Calculated properties

Within DFT-PBEsol, MnVO3 in R-3, No. 148 (at a pressure of 6 GPa) is found to have a largest spin moment on one atom of 3.816 μB. When InCrO3 (Pnma) is measured, the ordered moment is 2.5 μB (for Cr, at 1.5 K, by neutron diffraction, on a polycrystal). InCrO3 in R3c, No. 161 (ε_biax = +2% in the (11-20) plane) was studied in DFT (LDA), where its largest spin moment on one atom equals 3.033 μB.